Simulation summary

hybrid DFT (HSE06) gives LaCoAs in I41md (remark: without LO-TO splitting) an ω_max(Γ) of 250 cm⁻¹.
DFT (PBEsol) predicts that Mg3Zn2O5 in Immm (at 6 GPa) (remark: without LO-TO splitting) has an ω_max(Γ) of 603 cm⁻¹.
PET-OMat-S (machine-learned potential) gives In2Al2PSb3 in R3m, no. 160 ((0001) plane strained biaxially by -1%) (remark: without LO-TO splitting) an ω_max(Γ) of 403 cm⁻¹.
As measured, SnS2 (P-3m1) at ambient pressure has a highest zone-centre phonon of 339 cm⁻¹ (single crystal, room-temperature far-infrared reflectivity). rev-vdW-DF2 gives 2H-tin disulfide (under 1.5 GPa) (remark: without LO-TO splitting) an ω_max(Γ) of 330 cm⁻¹.
PET-OMat-S (machine-learned potential) gives InGa2NAs2 in Cm, no. 8 (remark: without LO-TO splitting) an ω_max(Γ) of 524 cm⁻¹.
Measurements on unstrained Si (diamond cubic, Fd-3m) find a highest zone-centre phonon of 520 cm⁻¹ (single crystal, micro-Raman). SevenNet-l3i5 (machine-learned potential) predicts that open-framework Si (Si24) in Cmcm (+1.6% uniaxial strain along [010]) (remark: without LO-TO splitting) has an ω_max(Γ) of 429 cm⁻¹.
HSE06+D3(BJ) predicts that Ta3NbS8 in R-3m, no. 166 (remark: without LO-TO splitting) has an ω_max(Γ) of 410 cm⁻¹.
hybrid DFT (HSE06) predicts that Zr2BC in Amm2, no. 38 (remark: without LO-TO splitting) has an ω_max(Γ) of 577 cm⁻¹.
DFT (PBEsol) predicts that Ga3PAsSb in Cm, no. 8 (remark: without LO-TO splitting) has an ω_max(Γ) of 348 cm⁻¹.
DFT (PBEsol) predicts that Ag4TiTe4 in I-42m, no. 121 ((110) plane strained biaxially by -4.5%) (remark: without LO-TO splitting) has an ω_max(Γ) of 275 cm⁻¹.
DFT (PBEsol) gives Ge5C3 in R3m (remark: without LO-TO splitting) an ω_max(Γ) of 712 cm⁻¹.
r2SCAN+D3(BJ) gives Sr2TeBr2 in R-3m, no. 166 (uniaxially strained by +2.25% along [0001], zero transverse strain) (remark: without LO-TO splitting) an ω_max(Γ) of 161 cm⁻¹.
DFT (r2SCAN) predicts that ZrPd2In in Fm-3m, no. 225 (remark: without LO-TO splitting) has an ω_max(Γ) of 166 cm⁻¹.
DFT (r2SCAN) gives BaSb2B2O7 in R32, no. 155 (remark: without LO-TO splitting) an ω_max(Γ) of 1010 cm⁻¹.
DFT (PBEsol) gives BaAgGa3 in I-4m2, no. 119 (remark: without LO-TO splitting) an ω_max(Γ) of 176 cm⁻¹.
PET-OMAD-S (machine-learned potential) gives D03 Cu3Al (uniaxial [001] strain of +1%) (remark: without LO-TO splitting) an ω_max(Γ) of 290 cm⁻¹.